GaAl₅PAs₅ (P3m1), (0001)-plane biaxial strain: -2.25% / DFT (r2SCAN) / density of states within about 0.4 eV of the Fermi level: 0.250 states/eV per atom
copper oxide CuO (P6₃/mmc), (0001) biaxial strain, ε∥ = +3%, ε⊥ = 0 / DFT-LDA (remark: doubtful: it relaxed to a cell whose proportions differ from the given one's by over 8%) / density of states within about 0.4 eV of the Fermi level: 1.039 states/eV per atom / energy relative to the unstrained cell: 30.29 meV/atom / mean in-plane stress, positive in tension: 12.60 GPa
NiIr (Imma) / DFT-LDA / density of states within about 0.4 eV of the Fermi level: 1.629 states/eV per atom / largest spin moment on one atom: 0.000 μB
CuFeS2O8 (C2/m) / DFT (PBEsol) (remark: doubtful) / density of states within about 0.4 eV of the Fermi level: 0.507 states/eV per atom / spin polarisation near the Fermi level: -44.51 %
Co2Ir (I4/mmm) / DFT (PBE) / density of states within about 0.4 eV of the Fermi level: 1.318 states/eV per atom / largest spin moment on one atom: 1.511 μB
tantalum niobium tungsten oxide Ta₂NbWO₈ (Imm2), (001) biaxial strain, ε∥ = +1.6%, ε⊥ = 0 / DFT (r2SCAN) (remark: doubtful: the cells may differ in a second way, such as a distortion that only some of them made, so their differences needn't come from the stated change) / density of states within about 0.4 eV of the Fermi level: 0.386 states/eV per atom
Ti₂Pt₂GeSi (Pmn2₁), uniaxial [010] strain of +1% / rSCAN (remark: doubtful: the average over energy may be far from the value at the Fermi level itself, and can even change the other way) / density of states within about 0.4 eV of the Fermi level: 0.388 states/eV per atom
CuAl2-type CrSb₂ (I4/mcm), ferromagnetic order / DFT (PBEsol) / density of states within about 0.4 eV of the Fermi level: 0.684 states/eV per atom / spin polarisation near the Fermi level: 18.89 % / largest spin moment on one atom: 1.789 μB [experiment: CrSb2 (marcasite, Pnnm): ordered moment = 1.94 μB (for Cr, neutron diffraction)]
cobalt palladium nickel germanide Co₂Pd₃Ni₃Ge₈ (Pm) / DFT (PBEsol) / density of states within about 0.4 eV of the Fermi level: 0.391 states/eV per atom
Ni7Al2Ga2 (P-6m2), -1% biaxial strain in the (0001) plane / DFT-LDA / density of states within about 0.4 eV of the Fermi level: 0.618 states/eV per atom
niobium manganese phosphide NbMnP (Pnma), uniaxial [010] strain of -3% / DFT (PBEsol) / density of states within about 0.4 eV of the Fermi level: 0.769 states/eV per atom / spin polarisation near the Fermi level: -40.19 % / largest spin moment on one atom: 1.269 μB [experiment: unstrained NbMnP (Pnma): ordered moment = 1.2 μB (for Mn)]
titanium iron oxide TiFeO₄ (C222) / DFT (PBEsol) / density of states within about 0.4 eV of the Fermi level: 0.408 states/eV per atom / largest spin moment on one atom: 2.100 μB
Cu2CdSnO4 (P312), +1% biaxial strain in the (10-10) plane / DFT (r2SCAN) / density of states within about 0.4 eV of the Fermi level: 0.147 states/eV per atom
molybdenum rhenium tin sulfide MoReSn₂S₈ (P3m1) / DFT-LDA / density of states within about 0.4 eV of the Fermi level: 0.243 states/eV per atom
potassium tungsten oxide KW₂O₄ (Fd3̄m), pressure: 3 GPa / DFT (PBEsol) / density of states within about 0.4 eV of the Fermi level: 1.084 states/eV per atom
α-Fe₂O₃ (R3̄c), non-spin-polarized / DFT-LDA / density of states within about 0.4 eV of the Fermi level: 1.269 states/eV per atom
indium gallium antimonide In₆GaSb₇ (R3m), (0001)-plane biaxial strain: +0.8% / DFT (r2SCAN) (remark: doubtful) / density of states within about 0.4 eV of the Fermi level: 0.035 states/eV per atom
Si3C2Ge (P63mc) / DFT (PBEsol) / density of states within about 0.4 eV of the Fermi level: 0.265 states/eV per atom
FePt3 (P4/mmm), at 1.5 GPa / PW91 / density of states within about 0.4 eV of the Fermi level: 0.991 states/eV per atom / largest spin moment on one atom: 3.152 μB [experiment: FePt3 (Pm-3m) at ambient pressure: ordered moment = 3.3 μB (for Fe, neutron diffraction)]
MnOTe (Imm2), -1% biaxial strain in the (001) plane / DFT (PBEsol) / density of states within about 0.4 eV of the Fermi level: 0.461 states/eV per atom / largest spin moment on one atom: 2.828 μB / energy relative to the unstrained cell: 1.187 meV/atom / mean in-plane stress, positive in tension: -0.919 GPa
titanium tungsten niobium oxide TiW₂NbO₈ (Pmmm), uniaxial [010] strain of +3% / DFT (r2SCAN) / density of states within about 0.4 eV of the Fermi level: 0.447 states/eV per atom / energy relative to the unstrained cell: 14.65 meV/atom / uniaxial stress, positive in tension: 14.30 GPa
TiTaNb5N7 (I4mm), +3.6% shear strain between [001] and [100] / DFT (PBE) / density of states within about 0.4 eV of the Fermi level: 0.454 states/eV per atom / energy relative to the unstrained cell: 3.569 meV/atom / shear stress: 3.061 GPa
FeB-type TiSi / DFT (PBEsol) / density of states within about 0.4 eV of the Fermi level: 0.421 states/eV per atom
titanium niobium nitride Ti₅NbN₆ (C2/m), (001)-plane biaxial strain: +3% / DFT (PBEsol) / density of states within about 0.4 eV of the Fermi level: 0.439 states/eV per atom / energy relative to the unstrained cell: 31.57 meV/atom / mean in-plane stress, positive in tension: 16.78 GPa